GaAlO3 (space group R3, No. 146) was studied in HSE06@PBE, where its computed band-gap energy equals 5.39 eV. Experiment gives GaAlO3 (alloy, R-3c) a band gap of 6.45 eV (film, XPS energy-loss onset).